Calculated properties

When monoclinic Co4Si3Ge [Cm] is calculated with BEEF-vdW, the volume is 12.3 A^3/atom.

When Sn2BiSbSe5 [Cm] is calculated with r2SCAN, the volume is 29.3 A^3/atom.

We ran SevenNet-0 (machine-learned potential) on orthorhombic WSi2C3 [Imm2] and found that its volume is 11.0 A^3/atom.

We ran r2SCAN on orthorhombic RuBiPb [Fdd2] and found that its volume is 24.4 A^3/atom.

We ran rev-vdW-DF2 on triclinic Sn5PbO8 [P-1] and found that its volume is 17.4 A^3/atom.

We ran SevenNet-l3i5 (machine-learned potential) on Cd2SeTe [I-42d] and found that its volume is 33.0 A^3/atom.

We ran HSE06 on Mo3CAs [Cmcm] and found that its volume is 13.4 A^3/atom.

We ran PET-MAD-S 1.6 (machine-learned potential) on trigonal CsKCd2P2 [P-3m1] and found that its volume is 30.2 A^3/atom.

We ran r2SCAN on monoclinic Y4N2BrCl5 [Cm] and found that its volume is 23.3 A^3/atom.

When rhombohedral CaBi2O4 [R-3m] is calculated with rev-vdW-DF2, the volume is 18.6 A^3/atom.

We ran r2SCAN on orthorhombic LiAgAl2Sn2Se8 [Imm2] and found that its volume is 23.6 A^3/atom.

We ran r2SCAN on tetragonal Ca3Mg4La [P4/mmm] and found that its volume is 31.5 A^3/atom.

We ran HSE06 on tetragonal MgCd4S5 [I-4m2] and found that its volume is 24.9 A^3/atom.

We ran PBEsol on Al2YBiO6 [Cm] and found that its volume is 11.6 A^3/atom.

When Nb5In2 [C2/m] is calculated with MACE-MPA-0 (machine-learned potential), the volume is 19.1 A^3/atom.

We ran PBEsol on orthorhombic BaCu2S2 and found that its volume is 18.4 A^3/atom. As measured, BaCu2S2 (Pnma) has a volume of 19.51 Å³/atom (diffraction).